Simulation summary

1. rocksalt strontium selenide (Fm-3m, No. 225): LDA cell volume per atom 29 Å³ per atom; vs lab value: volume = 30.23 Å³/atom (diffraction)
2. zincblende SiGe (F-43m, No. 216): MS2 cell volume per atom 21 Å³ per atom
3. Li4 Ti3 Zr1 (I4mm, No. 107): PBEsol cell volume per atom 19 Å³ per atom
4. Au2 Ge2 Mg1 Ti1 (R3m, No. 160): PBEsol cell volume per atom 19 Å³ per atom
5. calcium copper oxychloride (I4/mmm, No. 139): PBEsol cell volume per atom 16 Å³ per atom; vs lab value: volume = 15.99 Å³/atom (diffraction)
6. Cu3 Mn2 (C2/m, No. 12): PET-OMat-S (machine-learned potential) cell volume per atom 13 Å³ per atom
7. TiAl4 (Immm): PBE cell volume per atom 16 Å³ per atom
8. In3GaTeSe3 (Cm): PBE+D3(BJ) cell volume per atom 29 Å³ per atom
9. Ga1 N3 Sc2 (Cmc2_1, No. 36): revPBE cell volume per atom 13 Å³ per atom
10. Ag5 Al1 (P2/m, No. 10): PBE cell volume per atom 17 Å³ per atom
11. Cd3 S1 Se1 Te1 (Cm, No. 8): PBEsol cell volume per atom 29 Å³ per atom
12. O6 Sn1 Sr2 Zr1 (Fm-3m, No. 225): AM05 cell volume per atom 14 Å³ per atom
13. FeAsS (P21/c): SevenNet-l3i5 (machine-learned potential) cell volume per atom 14 Å³ per atom; vs lab value: volume = 14.62 Å³/atom (diffraction)
14. fcc indium: SevenNet-0 (machine-learned potential) cell volume per atom 28 Å³ per atom; vs lab value: In (I4/mmm): volume = 26.14 Å³/atom (diffraction)
15. PtPd2 (I4/mmm): EAM (force field) cell volume per atom 15 Å³ per atom
16. Ir1 Mo3 O8 (P2/m, No. 10): PBEsol cell volume per atom 11 Å³ per atom
17. P4 Sr3 (Fdd2, No. 43): MACE-MPA-0 (machine-learned potential) cell volume per atom 26 Å³ per atom; vs lab value: volume = 25.90 Å³/atom (diffraction)
18. N4 Nb1 Ti3 (I4/mmm, No. 139): PBE cell volume per atom 10 Å³ per atom
19. A15 V3Sn: PBE cell volume per atom 15 Å³ per atom; vs lab value: volume = 15.39 Å³/atom (diffraction)
20. C1 Na2 Se1 Zn2 (P4mm, No. 99): MACE-MPA-0 (machine-learned potential) cell volume per atom 21 Å³ per atom
21. Al1 I1 Li1 P1 (R3m, No. 160): LDA cell volume per atom 25 Å³ per atom
22. Al2 Cu1 Ru1 (P4/mmm, No. 123): MACE-MPA-0 (machine-learned potential) cell volume per atom 13 Å³ per atom
23. MnP-type nickel monosilicide (Pnma, No. 62): PET-OMat-S (machine-learned potential) cell volume per atom 12 Å³ per atom; vs lab value: volume = 12.09 Å³/atom (diffraction)
24. In3GaTe2Se2 (Cm): LDA cell volume per atom 30 Å³ per atom